| formula | symmetry | case | functional | remark | result | experiment |
|---|---|---|---|---|---|---|
| trigonal CdHgSeTe | No. 156 | - | DFT-PBEsol | - | formation enthalpy -0.28 eV atom⁻¹ | - |
| low quartz (SiO$_2$) | - | (0001) plane strained biaxially by -1% | DFT-PBE | - | theoretical electronic band gap 5.72 eV | unstrained SiO2 (quartz, P3121): band gap = 9.0 eV (approximate) |
| tetragonal LiHg$_2$Si$_2$ | No. 127 | - | rSCAN | - | volume 19.7 Å3/atom | - |
| trigonal Cu$_2$InGaO$_4$ | No. 164 | - | GW (G0W0@PBEsol) | - | theoretical electronic band gap 1.43 eV | - |
| monoclinic SnSiO$_4$ | No. 7 | uniaxial [010] strain of +3% | HSE06@PBE | - | theoretical electronic band gap 4.94 eV | - |
| HfZrSi2O8 | I-4m2 | +0.5% biaxial strain in the (110) plane | DFT-PBE | - | volume 11.1 Å3/atom | - |
| LiV4Cr3O12 | P1 | - | PBE+U | - | a 6.243 angstrom; lattice parameter b 6.542 angstrom; lattice parameter c 6.564 angstrom | - |
| cubic SnSi$_3$C$_4$ | No. 215 | - | DFT-r2SCAN | without LO-TO splitting | maximum zone-center phonon frequency (no LO-TO splitting) 807 cm⁻¹ | - |
| Sc4InN5 | C2/m | +1.6% biaxial strain in the (001) plane | DFT-PBE | - | a 10.83 angstrom; lattice parameter b 3.282 angstrom; lattice parameter c 7.880 angstrom; mass per unit volume 5.003 g/cm^3; mean nearest-neighbour (NN) spacing 2.236 angstrom; distance from nitrogen to the closest atom in its first coordination shell 2.205 angstrom | - |
| beta-Ga$_2$O$_3$ | - | - | PET-OMat-S+D3(BJ) (machine-learned potential) | - | volume 10.8 Å3/atom | volume = 10.44 Å³/atom (273 K, diffraction) |
| 10H-ZnS | No. 186 | uniaxial [11-20] strain of +3% | DFT-PBEsol | - | theoretical electronic band gap 1.98 eV | unstrained ZnS (phase not stated): band gap = 3.66 eV (300 K, direct) |
| graphite (C) | No. 194 | +1.12% [1-100]/[11-20] shear strain | r2SCAN+rVV10 | without LO-TO splitting | maximum zone-center phonon frequency (no LO-TO splitting) 1611 cm⁻¹ | unstrained C (graphite, P63/mmc): highest zone-centre phonon = 1588 cm⁻¹ (E2u intralayer mode, IR active, infrared reflectance) |
| rhombohedral BiFeO$_3$ | No. 161 | (0001) plane strained biaxially by +1.5% | DFT-HSE06 | - | theoretical minimum direct energy gap 3.321 eV; maximum spin magnetic moment on a single atom 4.116 Bohr magnetons | unstrained BiFeO3 (R3c): ordered moment = 3.75 μB (for Fe) |
| tetragonal Ba$_2$ZrTiO$_6$ | No. 99 | (001) plane strained biaxially by +1% | DFT-PBE | - | theoretical electronic band gap 2.28 eV | unstrained Ba2ZrTiO6 (alloy, Pm-3m): band gap = 3.3 eV (diffuse reflectance) |
| TaVSe5 | I4mm | at 4 GPa | DFT-r2SCAN | - | a 6.617 angstrom; lattice parameter c 10.73 angstrom; mass per unit volume 4.431 g/cm^3; mean nearest-neighbour (NN) spacing 2.292 angstrom; ⟨d⟩ from the Se site to its 2 NNs 2.354 angstrom | - |
| orthorhombic ZnSiO$_3$ | No. 44 | - | DFT-PBEsol | - | distance from O to its farthest first-shell neighbor 2.029 angstrom | - |
| wurtzite InP | P63mc | - | r2SCAN+D3(BJ) | - | directional harmonic mean hole mass ⟨1/m$_h$*⟩⁻¹ 0.182 mₑ | InP (P63mc): hole mass = 0.25 m_e (nanostructure, in the basal plane, magneto-photoluminescence up to 29 T) |
| HfWN2 | P-6m2 | - | DFT (LDA) | - | formation enthalpy -1.31 eV atom⁻¹ | - |
| Sb2SiO5 | Imm2 | on the lattice of Sb2CO5 | r2SCAN+D3(BJ) | - | theoretical electronic band gap 0.00 eV | - |
| rhombohedral MgSiO$_3$ | No. 155 | - | DFT-PBEsol | - | c$_{13}$ 107.7 GPa; c$_{33}$ 457.9 GPa; c$_{44}$ 129.7 GPa; isotropic Poisson ratio (VRH) 0.251; polycrystalline P-wave velocity 10.07 km s⁻¹; polycrystalline transverse sound velocity 5.811 km s⁻¹ | MgSiO3 (enstatite, Pbca): Poisson's ratio = 0.22; MgSiO3 (perovskite, Pnma): longitudinal speed of sound = 10.93 km/s (isotropic aggregate value), transverse speed of sound = 6.69 km/s (298 K) |
| Ge2Bi2SeTe4 | Cm | +3% biaxial strain in the (001) plane | DFT-PBEsol | - | strain energy 12.84 meV per atom; average in-plane normal stress (+ tensile, − compressive) 2.200 GPa | - |
| hexagonal TaMoS$_4$ | No. 187 | - | PBE+D3(BJ) | - | formation enthalpy -1.07 eV atom⁻¹ | - |
| orthorhombic ZrO$_2$ | No. 62 | - | DFT-PBEsol | - | theoretical minimum direct energy gap 4.204 eV | ZrO2 (monoclinic, P21/c): smallest direct gap = 5.3 eV (electron energy loss spectroscopy) |
| gray tin (Sn) | - | - | DFT-r2SCAN | - | isotropic Poisson ratio (VRH) 0.252; theoretical Vickers hardness (H$_v$, empirical model) 3.825 GPa; polycrystalline P-wave velocity 3.704 km s⁻¹; polycrystalline transverse sound velocity 2.132 km s⁻¹; Θ$_D$ (elastic) 214.7 K | Debye temperature = 210 K (gray); Sn (I41/amd): Poisson's ratio = 0.33 (293 K, annealed), transverse speed of sound = 1.67 km/s (polycrystal, 295 K); Sn (phase not stated): Knoop hardness = 7.1 kgf/mm² (polycrystal, 100 g load), longitudinal speed of sound = 3.32 km/s (bulk (plate) velocity) |